Computed values

Compound & Space group & Case & Method & Remark & Result & observed \\
\hline
CoCu & C2/m & (100) surface, 16.2 Å film & r²SCAN & - & computed band gap 0.0 eV & - \\
indium oxychloride (InOCl) & #59 & - & PBE+D3(BJ) & - & harmonic average of the effective mass of holes over crystal directions 1.427 mₑ & - \\
N2RuZr & #166 & - & GGA-PBEsol & - & cell parameter a 3.288 Å; c-axis length 13.27 Å; volumetric mass density 8.834 g/cm³; nearest-neighbor distance averaged over all atoms 2.174 Å; shortest nearest-neighbor distance 2.149 Å & - \\
GeNi2SiTi2 & #31 & - & r²SCAN & doubtful: it includes the strain energy of another functional's geometry & E_f -0.8 eV/atom & - \\
In8Te4SeS3 & - & sheet & r²SCAN & doubtful & valence band maximum below the vacuum level 5.4 eV & - \\
PtSe4Sn & #10 & 2D sheet, 1 layer & WC & - & electron affinity 4.6 eV & - \\
CaF2-type nickel disilicide & - & - & RPBE & - & volume 14 Å3/atom & volume = 13.17 Å³/atom (diffraction) \\
iridium (Ir) & - & neutral Ir interstitial, 27-atom cell, from the pure elements & MEAM (force field) & - & ΔE_f 18.3 eV & - \\
Ga5AlN6 & P31m & (10-10) surface, 14.4 Å film & HSE06@PBE & - & valence band maximum below the vacuum level 6.8 eV & - \\
hcp zirconium & - & substitutional Hf, 6.25% Hf & GGA-PBE & - & density of states within about 0.4 eV of the Fermi energy 1.112 states/eV per atom & - \\
antimony selenide (Sb2Se3) & #62 & 2D sheet, 3 layers & HSE06@PBE & - & computed E_g (direct) 1.349 eV & bulk Sb2Se3 (orthorhombic, Pnma): smallest direct gap = 1.17 eV (298 K) \\
Al2AsP (100) surface & #31 & 3.9 Å film & HSEsol & - & computed E_g (direct) 2.790 eV & - \\
boron arsenide (BAs) & #42 & 2D sheet, 4 layers & GGA-PBE & - & electron affinity 4.4 eV & - \\
rutile germanium dioxide (001) surface & #136 & 5.8 Å film & PBE+D3(BJ) & - & valence band maximum below the vacuum level 8.1 eV & - \\
BBeTi (11-20) surface & #187 & 6.6 Å film & GGA-PBEsol & doubtful: it includes the strain energy of another functional's geometry & surface energy 3.5 J m⁻² & - \\
Ga3InS3Se & #156 & neutral Cu interstitial, 32-atom cell, from the pure elements & PBE+D3 & doubtful: it includes the strain energy of another functional's geometry & ΔE_f 1.7 eV & - \\
GeSi4Sn5 & #160 & - & GFN1-xTB (tight binding) & - & volume 27 Å3/atom & - \\
Al2CuRu (110) surface & #123 & 6.4 Å film & r²SCAN & - & work function Φ 4.8 eV & - \\
GePdPt & #189 & - & PET-OMat-S (machine-learned potential) & - & volume 16 Å3/atom & - \\
MgCdZn2O4 & Pm & - & SevenNet-0 (machine-learned potential) & - & polycrystalline shear modulus in the Voigt-Reuss-Hill approximation 33.61 GPa; isotropic Young's modulus in the Voigt–Reuss–Hill (VRH) scheme 91.96 GPa & - \\
aluminum antimonide (AlSb) & - & - & GGA-PBEsol & - & cell parameter a 6.157 Å; volumetric mass density 4.233 g/cm³; nearest-neighbor distance averaged over all atoms 2.666 Å; shortest nearest-neighbor distance 2.666 Å & a = 6.142 Å (cubic), density = 4.26 g/cm³ (cubic, 298 K) \\
Ge2NbO8Sc & #82 & - & SevenNet-l3i5+D3(BJ) (machine-learned potential) & - & volume 10 Å3/atom & - \\
iron trigallide (FeGa3) & #136 & Mn dopant on a Fe site, 12.5% Mn & GGA-PBEsol & - & cell parameter a 6.197 Å; c-axis length 6.517 Å; average bond length at the dopant site (9 nearest neighbors) 2.449 Å; ΔV/V (per-atom volumes) 0.399 % & - \\
GaAlN2 & P3m1 & C substituting for N (site 3 of 6), 1 in 24 & GGA-PBEsol & - & cell parameter a 3.152 Å; c-axis length 15.35 Å; average bond length at the dopant site (4 nearest neighbors) 1.955 Å; ΔV/V (per-atom volumes) 0.768 % & - \\